DFT results

| Formula | Space group | System | Theory | Remark | Result | observed |
|---|---|---|---|---|---|---|
| orthorhombic ScAlNb2O8 | No. 21 | (010) plane strained biaxially by +2.4% | DFT (r2SCAN) | doubtful | directionally averaged hole effective mass (harmonic mean) 2.887 m_e | - |
| tetragonal BaSrZr2O6 | No. 123 | - | DFT-PBEsol | - | calculated lowest direct band-gap energy E_dir 3.420 eV | - |
| trigonal KAgSeO6 | No. 149 | at 12 GPa | DFT-PBE | doubtful | electron effective mass m* 2.23 m_e | - |
| rhombohedral YScO3 | No. 167 | - | DFT-PBEsol | - | V/N 12.3 Å3/atom | - |
| PbSi5 | P-1 | - | PET-OMat-S (machine-learned potential) | - | lowest ω_opt(Γ) (< 0 if imaginary) 29.53 cm^-1 | - |
| Ga | I-43d | +1% biaxial strain in the (111) plane, other dimensions held | revPBE+D3(BJ) | - | mean density of states in a window of roughly ±0.2 eV centred on EF 0.406 states/eV per atom | - |
| rhombohedral AgTaS3 | No. 161 | - | DFT-PBE | - | incompressibility 68 GPa | - |
| zinc-blende GaN | No. 216 | (001) plane strained biaxially by +2.4% | DFT-PBEsol | without LO-TO splitting | highest optical phonon frequency at Γ 521 cm^-1 | unstrained GaN (F-43m): highest zone-centre phonon 552 cm⁻¹ |